{"compound": "Li2CuCo2O6", "space_group": "C2/m", "method": "r2SCAN meta-GGA", "volumetric mass density [g/cm^3]": 4.94, "energy relative to competing phases [meV atom⁻¹]": 42, "energy of cohesion [eV atom⁻¹]": 4.44, "density of states at the Fermi level [per eV per atom]": 0.16}
{"compound": "tetragonal Ti2WIn", "space_group": "P4/mmm", "system": "(001) facet", "method": "RPBE", "ΔE_ads(CO) at the RPBE level [eV]": -2.825}
{"compound": "orthorhombic RbYMnTe3", "space_group": "Cmcm", "method": "r²SCAN+rVV10", "modulus of rigidity [GPa]": 13, "tensile modulus [GPa]": 34}
{"compound": "pseudowollastonite (CaSiO3)", "space_group": "C2/c", "method": "an estimate of Ce³⁺'s light (r²SCAN+U ΔSCF and a learned potential's force constants)", "estimated Ce³⁺ Stokes shift [eV]": 0.29, "est. emission FWHM per band (Ce³⁺ doublet, 300 K) [meV]": 214}
{"compound": "monoclinic Ta8ON11", "space_group": "Pm", "system": "spin polarisation off", "method": "r2SCAN meta-GGA", "formation enthalpy [eV atom⁻¹]": -1.38}
{"compound": "triclinic MoIn3Al8Sb12", "space_group": "P1", "method": "r²SCAN+rVV10", "volumetric mass density [g/cm^3]": 4.80, "energy relative to competing phases [meV atom⁻¹]": 119, "energy of cohesion [eV atom⁻¹]": 3.32}
{"compound": "orthorhombic Y3Ni2Zn9", "space_group": "Immm", "system": "(001) facet, spin polarisation off", "method": "r2SCAN meta-GGA", "surface energy σ [J m⁻²]": 1.13}
{"compound": "tetragonal CdI2", "space_group": "I-42d", "system": "(100) facet", "method": "r²SCAN+rVV10", "surface energy σ [J m⁻²]": 0.27}
{"compound": "rhombohedral NaTaN2", "space_group": "R-3m", "system": "ion: Cu, by: interstitial, directions: 1", "method": "r²SCAN (on a learned potential's structures, which DFT didn't relax again where its forces were small, with any size correction from that potential's own relaxations)", "migration energy E_m of Cu_i along the easiest route [eV]": 0.04}
{"compound": "hexagonal LaRhIn", "space_group": "P-62m", "method": "r²SCANh", "formation enthalpy [eV atom⁻¹]": -0.88}
{"compound": "tetragonal LaAu4", "space_group": "I4/mmm", "system": "(321) facet", "method": "r2SCAN meta-GGA", "vacuum work function [eV]": 4.31}
{"compound": "orthorhombic ZrVP", "space_group": "Pnma", "experiment": "volume = 15.39 Å³/atom (diffraction)", "method": "DFT (PBEsol)", "volume per atom [Å³/atom]": 14.9}
{"compound": "tetragonal VNi6Al", "space_group": "P4/mmm", "method": "r²SCAN+rVV10", "volume per atom [Å³/atom]": 10.8}
{"compound": "Sr2MgAg2", "space_group": "C2/c", "method": "r2SCAN meta-GGA", "volume per atom [Å³/atom]": 29.4}
{"compound": "triclinic Cu4O(AsO4)2", "system": "(001) facet, slab: large", "method": "r2SCAN meta-GGA", "adsorption energy E_ads of H at the r2SCAN level [eV]": -1.27}
{"compound": "Zn2HfO4", "space_group": "C2/m", "method": "r2SCAN meta-GGA", "volumetric mass density [g/cm^3]": 6.96, "energy relative to competing phases [meV atom⁻¹]": 68, "energy of cohesion [eV atom⁻¹]": 5.45}
{"compound": "HfTaPd6", "space_group": "P63/mmc", "system": "(20-21) surface", "method": "r2SCAN meta-GGA", "surface energy σ [J m⁻²]": 1.99}
{"compound": "hexagonal CdMoN2", "space_group": "P6_3mc", "method": "HSE06 hybrid DFT", "theoretical electronic band gap [eV]": 0.00}
{"compound": "HfZrO4", "space_group": "P21/c", "method": "HSE06 hybrid DFT", "theoretical minimum direct energy gap [eV]": 5.37, "theoretical band gap in the presence of spin-orbit coupling [eV]": 5.36}
{"compound": "rankinite (Ca3Si2O7)", "system": "point defect Al_Si", "method": "the study of a defect in DD-RSH-CAM (with r²SCAN's lattice and size correction)", "donor level below the CBM (DD-RSH-CAM) [eV]": 5.75, "DD-RSH-CAM acceptor ionisation energy of the defect, measured from the valence band edge [eV]": 3.11, "DD-RSH-CAM depth of the defect's deepest level from the nearer band edge [eV]": 3.11}
{"compound": "Nd2Co13Ru4", "space_group": "R3m", "method": "r2SCAN meta-GGA", "remark": "4f moments left out", "maximum on-site magnetic moment [Bohr magnetons]": 1.96, "saturation magnetic polarisation J_s [T]": 1.16, "Fermi-level spin polarization magnitude [%]": 51, "lowest energy among non-FM spin configurations, referenced to FM [meV per magnetic atom]": 29}
{"compound": "cubic InAl3P4", "space_group": "P-43m", "system": "point defect Cr_Al", "method": "the study of a defect (r²SCAN, against HSE06's band edges)", "E_form (mid-gap Fermi level, growth conditions favoring the defect) [eV]": 1.47}
{"compound": "tetragonal Y2MgNi2", "space_group": "P4/mbm", "method": "r2SCAN meta-GGA", "volume per atom [Å³/atom]": 20.2}
{"compound": "LiMgAlSe3", "space_group": "Cc", "method": "r2SCAN meta-GGA", "magnetic moment per atom [μ_B/atom]": 0.00}